Computed values

## PbAs₂O₆ (C2/c)
HSE06 hybrid DFT results
smallest HSE06 direct gap between the first and second conduction bands near the band edge (up to 5 eV): 0.24 eV

## In2O3 (R-3)
HSE06 hybrid DFT results
magnetic moment: 0.0 μ_B/atom

## CsPd₉Sb₄ (I4/mcm), without spin polarization
r2SCAN meta-GGA results
formation energy from the elements: -0.4 eV/atom

## CuAl₃O₆(311̄) slab (C2)
r²SCAN+U results
surface energy γ: 1.7 J m⁻²

## CuZn₂₃Mo₇TcN₃₂ (Cm)
HSEsol results
magnetic moment: 0.0 μ_B/atom

## Li₂PbTeO₆ (R3)
r²SCAN+rVV10 results
volume per atom: 11 A^3/atom

## Ca2Si3O8 (P-1)
r2SCAN meta-GGA results
position of the hole polaron level relative to the valence band edge: 2.62 eV
self-trapping energy for holes: 1.01 eV
STH level depth on oxygen: 2.62 eV

## Sr₆CaZr(BO₃)₆(32̄1̄2) slab (R3̄)
r²SCAN+rVV10 results
remark: about 1.9 eV less on a face of like energy
electron affinity χ from a semilocal functional: 1.42 eV
ionisation potential from a semi-local functional: 6.30 eV

## Cs3Y2I9 (R-3c)
r2SCAN meta-GGA results
formation energy from the elements: -1.7 eV/atom

## Pd₃Au₃Zn₂Al₄(110) slab (Immm)
r2SCAN meta-GGA results
work function φ: 4.5 eV

## TlCdB5O10 (P21/c), (11-1) surface
r2SCAN meta-GGA results
surface energy γ: 0.8 J m⁻²

## SrBe₂P₂ (I4/mmm)
HSE06 with spin-orbit coupling where it matters, at 300 K results
m*_DOS,h (HSE06): 0.70 m_0

## RbLi6(BO3)2F (Pnma)
a fit to the RPA's screening (on r²SCAN's bands) results
reciprocal screening length: 1.36 Å⁻¹

## Rb₆PtTe₂ (Immm)
DD-r²SCANH with spin-orbit coupling results
calculated E_g: 3.4 eV

## Ga2TeSe (P-6m2)
HSE06 hybrid DFT results
calculated E_g: 1.0 eV
experimental value: GaTe0.5Se0.5 (alloy, monoclinic, C2/m): band gap = 1.8 eV (nanostructure, photoluminescence)

## Sr2La3In2TaO12 (P-1)
r2SCAN meta-GGA results
formation energy from the elements: -3.1 eV/atom

## HoSnGe (Cmcm)
r2SCAN meta-GGA results
volumetric mass density: 8.46 g cm⁻³
signed distance to the hull of all other phases (positive above): -8 meV/atom
electronic density of states at the Fermi level N(E_F): 0.39 per eV per atom

## ThN₂ (thorium dinitride) (C2/m), (201) facet
r2SCAN meta-GGA results
remark: on (201), next to N and Th
dissociative adsorption barrier of gas-phase H₂ (r2SCAN): 0.3 eV
r2SCAN H₂* dissociation barrier: 0.38 eV
r2SCAN TS energy for H₂ dissociation relative to the gas-phase molecule and clean surface: 0.30 eV
r²SCAN co-adsorption energy of adjacent H₂ fragments: -0.32 eV

## Ga₂O₃ (gallium sesquioxide) (P3̄m1)
G₀W₀@r²SCAN results
one-shot GW band gap: 3.11 eV
experimental value: Ga2O3 (phase not stated): band gap = 4.8 eV (native surface oxide on Ga)

## Li₂MgCl₄ (Fd3̄m)
r²SCAN+rVV10, Reuss's bound at 300 K results
bulk modulus in the Reuss approximation at T = 300 K from the r2SCAN meta-GGA: 31.6 GPa

## PtBr₂F₂ (Pmna)
G₀W₀@r²SCAN results
one-shot GW band gap: 1.86 eV

## MgRuGa2 (Fm-3m)
r2SCAN meta-GGA results
formation energy from the elements: -0.2 eV/atom

## Ag₂CuVO₄(101̄) slab (Cc)
r2SCAN meta-GGA results
surface energy γ: 0.5 J m⁻²

## BiSbO3 (P4/nmm)
r²SCAN+D4 results
volumetric mass density: 7.98 g cm⁻³

## MgPdIn (F4̄3m)
r2SCAN meta-GGA results
magnetic moment: 0.0 μ_B/atom

## InGa₃N₄(110) slab (Pmn2₁)
r2SCAN meta-GGA results
surface energy γ: 1.8 J m⁻²

## Sr₄AcAsSe₄ (P2₁/m)
r²SCAN+rVV10 results
magnetic moment: 0.0 μ_B/atom

## PbAl₄O₇ (C2/c), compare: mixture
DFT (PBEsol) results
PBEsol band gap: 3.63 eV

## Hf3NbGaGe7 (Imm2)
r2SCAN meta-GGA results
B_0: 127 GPa

## Mn₅Fe₃As₄ (P4̄2m)
r2SCAN meta-GGA results
formation energy from the elements: -0.3 eV/atom

## Pt₃Si (I4̄)
r2SCAN meta-GGA results
volumetric mass density: 17.30 g cm⁻³
atomization energy per atom: 5.90 eV/atom
electronic density of states at the Fermi level N(E_F): 0.399 per eV per atom
experimental value: Pt3Si (phase not stated): density = 17.549 g/cm³ (X-ray)

## Bi₂SF₄ (Cm)
HSE06 hybrid DFT results
calculated direct gap E_g^dir: 3.48 eV
calculated E_g^SOC: 3.01 eV